First-principles data

| Crystal | Space group | Case | Theory | Remark | Volume [Å3/atom] | expt. |
|---|---|---|---|---|---|---|
| Pt5ScSb | P4/mmm, tetragonal | at 1.5 GPa | PET-OMat-S (machine-learned potential) | - | 17.5 | - |
| RuPu | Pm-3m, cubic | uniaxial [110] strain of +2.4% | AM05 | doubtful | 18.1 | unstrained RuPu (Pm-3m): volume 19.03 Å³/atom (diffraction) |
| ZrMn2CSi | Cmcm, orthorhombic | spin-paired calculation | DFT-r2SCAN | - | 12.3 | - |
| AlPtNiRu | F-43m, cubic | - | SOGGA | - | 13.2 | - |
| calcium silicon nitride | P4/nmm, tetragonal | - | DFT-r2SCAN | - | 11.5 | CaSiN2 (Pbca): volume 12.11 Å³/atom (150 K, diffraction) |
| Pb2PtLaSi | I4mm, tetragonal | - | r²SCAN+SOC | - | 24.6 | - |
| ScIn2SiS2 | C2/c | at 1 GPa | DFT-r2SCAN | - | 21.6 | - |
| TaTiW2 | P4/mmm | - | DFT-r2SCAN | - | 16.4 | - |